formula, symmetry, case, theory, remark, result, lab value
hexagonal WMoSe4, No. 187, "+3% (0001) biaxial strain, out-of-plane dimension fixed", PBE0, -, calculated smallest direct gap 2.234 eV, "unstrained WMoSe4 (alloy, P63/mmc): smallest direct gap = 1.56 eV (optical absorption at room temperature)"
trigonal HgCdSTe, No. 156, uniaxially strained by +1.5% along [11-20], PBEsol, -, "energy difference ΔE with respect to the unstrained lattice 0.705 meV per atom; uniaxial stress (+ tensile, − compressive) 0.587 GPa", -
Ti2NbN3, Immm, -, r²SCAN, -, maximum first-shell bond length around niobium 2.203 Å, -
trigonal Cu2GaAlO4, No. 164, uniaxially strained by +1% along [11-20], SevenNet-0 (machine-learned potential), -, "energy difference ΔE with respect to the unstrained lattice 0.645 meV per atom; uniaxial stress (+ tensile, − compressive) 1.899 GPa", -
TiN, -, biaxially strained by +0.75% in the (110) plane, MEAM (force field), -, min. optical phonon freq. at Γ (imag. as negative) 521.6 cm^-1, -
monoclinic GaAlSb2, No. 8, uniaxially strained by -0.8% along [001], PBE0@PBE, -, calculated band gap 1.50 eV, -
trigonal Hg4Zn4S7Se, No. 156, "under uniaxial strain of -4.5% in the [0001] direction, other dimensions fixed", PET-OMat-S (machine-learned potential), -, min. optical phonon freq. at Γ (imag. as negative) 17.78 cm^-1, -
zinc blende BP, No. 216, -, r²SCAN, -, average electron effective mass 0.30 m0, "electron mass = 0.67 m_e (zincblende, 300 K)"
hexagonal ScMn4O8, No. 186, -, PBE+U, -, maximum spin magnetic moment on a single atom 4.510 Bohr magnetons, -
trigonal AgAuCu2Sn4, No. 156, -, SCAN, -, V/N 20.3 A^3/atom, -
rhombohedral Zr2AsO, No. 166, at 7.5 GPa, LAK, -, avg. Fermi velocity vF 4.792 10⁵ m/s, -
Zn3SSe2, Imm2, -, SCAN, -, average electron effective mass 0.15 m0, -
tetragonal ZrS2, No. 137, -, PBEsol, -, V/N 20.0 A^3/atom, -
orthorhombic NbWSe4, No. 65, -, PBE, -, V/N 22.7 A^3/atom, -
GeBiSbS4, -, two-dimensional (2D) nanosheet, PBE, -, ionisation energy 5.90 eV, -
trigonal Cd3Se2Te, No. 156, biaxially strained by +1% in the (0001) plane, PBEsol+D3(BJ), -, V/N 29.2 A^3/atom, -
SnTiN2, R-3m, at 5 GPa, LDA, -, V/N 11.5 A^3/atom, -
orthorhombic Ni2Ge, No. 62, biaxially strained by -0.75% in the (001) plane, LDA, -, DOS within ~0.4 eV of EF 0.491 states/eV per atom, -
PbGe, I-4m2, -, PET-OMat-S (machine-learned potential), -, V/N 26.3 A^3/atom, -
rhombohedral NiAgCu2, No. 166, -, MACE-MPA-0 (machine-learned potential), -, V/N 13.4 A^3/atom, -
trigonal SbBN2, No. 164, -, optB88-vdW, doubtful: it includes the strain energy of another functional's geometry, heat of formation 0.41 eV atom⁻¹, -
tetragonal Zr8N5, No. 115, -, r²SCAN, -, DOS within ~0.4 eV of EF 0.470 states/eV per atom, -
hexagonal Ti4TeS3, No. 187, shear strain of +1.5% between the [1-100] and [11-20] directions, GFN1-xTB (tight binding), -, DOS within ~0.2 eV of EF 4.507 states/eV per atom, -
hexagonal NbSiC2, No. 186, -, PBE, doubtful: it includes the strain energy of another functional's geometry, heat of formation 0.11 eV atom⁻¹, -